compound & space group & functional & result & expt. \\
\hline
CaTi$_3$Bi$_4$ & Fmmm & r²SCAN & density 8.68 g/cc; ΔE vs. competing phases -52 meV per atom; E$_{coh}$ 3.62 eV/atom; electronic DOS g(E$_F$) 0.34 per eV per atom & - \\
MoO$_3$·H$_2$O & Cmc2$_1$ & r2SCAN+rVV10 & E$_f$ -1.63 eV/atom & H2MoO4 (P-1): formation enthalpy -1046 kJ/mol, or -1.5487 eV/atom (white form) \\
PbZn(BO$_3$)$_2$ & R$\bar{3}$ & HSE06 & net magnetization 0.00 μ_B/atom & - \\
Cd$_3$(BO$_3$)As & P6$_3$/mmc & r²SCAN & E$_f$ -1.26 eV/atom & - \\
BiNbO4 & P2/c & HSE06 & static ε$_r$ 76.0 & BiNbO4 (Pnna): static permittivity 42 (with 0.75 wt% of V₂O₅ added, by microwave dielectric measurement, on a polycrystal over 94% dense) \\
Na$_3$F$_5$ & P$\bar{3}$m1 & r²SCAN & static ε$_r$ 5.6 & - \\
δ-Pd2Al3 & P-3m1 & r²SCAN & net magnetization 0.00 μ_B/atom & - \\
Cu$_2$NiSiO$_5$ & C2/m & r2SCAN+U & E$_f$ -1.65 eV/atom & - \\
K2AgAuTe2 & P2/m & r2SCAN+rVV10 & V/N 33.2 Å^3/atom & - \\
ZnGa$_2$O$_4$ & I$\bar{4}$2d & r²SCAN & E$_f$ -1.94 eV/atom & - \\
CsFeI$_4$ & I$\bar{4}$ & r²SCAN & E$_f$ -0.89 eV/atom & - \\
TiBCl & P$\bar{3}$m1 & r2SCAN+rVV10 & V/N 13.5 Å^3/atom & - \\